| Compound | Space group | Method | Remark | Volume [Å³/atom] | experimental value |
|---|---|---|---|---|---|
| CuSnO2 | P4mm | PBE+D3(BJ) | - | 15.3 | - |
| TlInTe5 | I-4 | PBE+D3(BJ) | - | 34.4 | - |
| B2 ScRh | Pm-3m | DFT-PBEsol | - | 16.1 | volume 16.45 Å³/atom (diffraction) |
| AlInGa6As8 | No. 6 | MACE-MPA-0 (machine-learned potential) | - | 24.4 | - |
| Tl2GeCl3I3 | No. 160 | PET-OMat-S (machine-learned potential) | - | 37.2 | - |
| BaEu3O4 | No. 221 | MACE-MPA-0 (machine-learned potential) | - | 18.1 | - |
| Na4H3F | Pm-3m | rev-vdW-DF2 | - | 13.2 | - |
| PbSi4C5 | No. 160 | PET-OMat-S (machine-learned potential) | - | 11.9 | - |
| MgCrPBr | No. 25 | DFT-PBEsol | - | 24.3 | - |
| NaCrSSe | No. 160 | DFT-PBE | - | 19.6 | - |
| NiPt3GeSi3 | No. 6 | DFT-r2SCAN | - | 14.7 | - |
| Pd4AsP3Br4 | No. 1 | DFT-PBE | - | 22.3 | - |
| Ga4SbAs3 | No. 215 | DFT-PBE | - | 25.3 | - |
| RuNiGe2 | No. 4 | DFT-PBEsol | - | 13.3 | - |
| Zr2TaSi9C12 | No. 157 | DFT-PBEsol | - | 11.6 | - |
| SrCaMoWO8 | No. 82 | DFT-PBE | - | 14.3 | - |
| Zn4SeTe3 | Cm | DFT-r2SCAN | - | 26.9 | - |
| SnSi | No. 51 | DFT-PBE | - | 27.6 | - |
| monoclinic ZrO2 | P21/c | DFT-PBEsol | - | 11.6 | volume 11.88 Å³/atom (diffraction) |
| MoCoNiCu | No. 119 | PET-OMAD-S (machine-learned potential) | - | 11.6 | - |
| Al2PSb | No. 156 | MACE-MPA-0 (machine-learned potential) | - | 24.9 | - |
| ZrTiO4 | Pmma | DFT-PBEsol | - | 12.7 | - |
| K4Pb2P2BrCl | Immm | DFT-PBE | doubtful: the k-mesh, or the interpolation on it, may be too coarse | 35.6 | - |
| LuScP2 | No. 123 | PET-MAD-S 1.6 (machine-learned potential) | - | 19.9 | - |
| In2Ga2Te3S | R3m | MACE-MPA-0+D3(BJ) (machine-learned potential) | - | 29.4 | - |
| Ni12AlGeSi2 | No. 139 | DFT-PBE | - | 11.1 | - |
| InAlN2 | R3m | PET-OMAD-S (machine-learned potential) | - | 12.9 | - |
| aurostibite (AuSb2) | - | MACE-MPA-0 (machine-learned potential) | - | 26.0 | volume 24.60 Å³/atom (diffraction) |
| AlB3As4 | P-43m | PET-OMat-S (machine-learned potential) | - | 16.4 | - |
| MgZnSe2 | No. 115 | WC | - | 24.2 | - |
| Li2TaNbO6 | No. 146 | DFT-r2SCAN | - | 10.5 | - |
| Ge2BiSbTe5 | No. 8 | DFT-PBEsol | - | 30.5 | - |